hexagonal Hf3Pd2Sn3 (P-62m) by r2SCAN+SOC -> theoretical band-gap energy 0.0 eV
Hg2Mg2STe3 (Pmmm) by DFT-r2SCAN -> theoretical band-gap energy 0.0 eV
tetragonal SrMg2Ag4 (I4/mmm), +2% [110] uniaxial strain by DFT-r2SCAN -> theoretical band-gap energy 0.0 eV
monoclinic C5FeO5 (C2/c), at p = 2 GPa by DD-r2SCANH -> theoretical band-gap energy 6.4 eV
C3HITe3 (P21/c), at 4 GPa by rVV10 -> theoretical band-gap energy 0.5 eV
monoclinic TaWO5 (C2/c), in the unit cell of VWO5 by DFT-HSE06 -> theoretical band-gap energy 0.0 eV
tetragonal CaLaRu4Ge4 (P4/mmm) by DFT-r2SCAN -> theoretical band-gap energy 0.0 eV
orthorhombic OsGa2 (Fddd) by optB86b-vdW -> theoretical band-gap energy 0.7 eV
tetragonal Rb3AlF6 (I4/mmm) by DFT-HSE06 -> theoretical band-gap energy 7.6 eV
InGa5AsSb5 (P3m1), +2.4% uniaxial strain along [0001], other dimensions held by PBEsol+D3(BJ) -> theoretical band-gap energy 0.0 eV
cubic inverse perovskite Ca3GeO, (001)-plane biaxial strain: +2% by DFT (LDA) -> theoretical band-gap energy 0.0 eV; vs observed: Ca3GeO (Imma): optical gap 0.8 eV (from a Tauc plot for a direct gap, at room temperature, by diffuse reflectance, on a pressed powder)
monoclinic ordered Al0.6Ga0.4P0.4As0.6 (Cm) by DFT-HSE06 -> theoretical band-gap energy 2.1 eV
trigonal CV2 (P-3m1), +2.4% [0001] uniaxial strain by GW (G₀W₀@PBEsol) -> theoretical band-gap energy 0.0 eV; vs observed: unstrained VC0.5 (alloy, orthorhombic, Pbcn): band gap 0 eV (a metal, no gap)
monoclinic IrRh5Al8 (P2/m), (001)-plane biaxial strain: +1.5% by DFT-PBEsol -> theoretical band-gap energy 0.0 eV
Co4Ni3Ga (I4/mmm), -1% biaxial strain in the (001) plane by DFT-r2SCAN -> theoretical band-gap energy 0.0 eV
orthorhombic K2Au2ZrTe4 (C222), 100% unlike-species pairs, C222 ordering by DFT (LDA) -> theoretical band-gap energy 0.8 eV
cubic Cs2TlAlCl6 (Fm-3m), in the unit cell of Cs2TlRhCl6 by revM06 -> theoretical band-gap energy 6.3 eV
orthorhombic ordered In0.25Al0.75P0.75Sb0.25 (Pmm2), uniaxial [001] strain of +2%, laterally clamped by DFT-r2SCAN -> theoretical band-gap energy 1.2 eV
tetragonal Rb2CuAuCl2Br4 (I4/mmm), at p = 1.5 GPa by PBE0 (remark: doubtful) -> theoretical band-gap energy 1.5 eV
triclinic PbSnSe2 (P-1) by HSE12 -> theoretical band-gap energy 1.2 eV
4H-GeC (P63mc), -4.5% [0001] uniaxial strain by GW (G₀W₀@PBEsol) -> theoretical band-gap energy 2.4 eV
rhombohedral ordered Cd0.2Hg0.4Zn0.4S (R3m), at p = 4 GPa by LAK -> theoretical band-gap energy 1.1 eV
PdNiCu3 (C2/c) by HSE12 -> theoretical band-gap energy 0.0 eV
orthorhombic Ta9Cu (Cmmm), at p = 1.5 GPa by DFT-PBEsol -> theoretical band-gap energy 0.0 eV
MgAl2PbO6 (P-3m1) by rev-vdW-DF2 -> theoretical band-gap energy 0.0 eV
anorpiment (As2S3) (P-1), at p = 0.5 GPa by HSEsol -> theoretical band-gap energy 2.5 eV; vs observed: As2S3 (amorphous, glass) at ambient pressure: band gap 2.5 eV
tetragonal IrNi6Ag (P4/mmm) by r2SCAN+rVV10 -> theoretical band-gap energy 0.0 eV
monoclinic CsTaAs2O8 (C2/m), (010)-plane biaxial strain: -1% by DFT-HSE06 -> theoretical band-gap energy 5.0 eV
tetragonal YPt2Ge2 (P4/nmm), at p = 3 GPa by HISS+SOC -> theoretical band-gap energy 0.0 eV
hexagonal ZnWN2 (P63mc), at p = 5 GPa by DFT-HSE06 (remark: doubtful) -> theoretical band-gap energy 0.5 eV
rhombohedral HfV2C2 (R-3m), uniaxial [11-20] strain of +3%, laterally clamped by MVS -> theoretical band-gap energy 0.0 eV
orthorhombic Cu3Co2PtNi2 (Fmmm) by DFT (LDA) -> theoretical band-gap energy 0.0 eV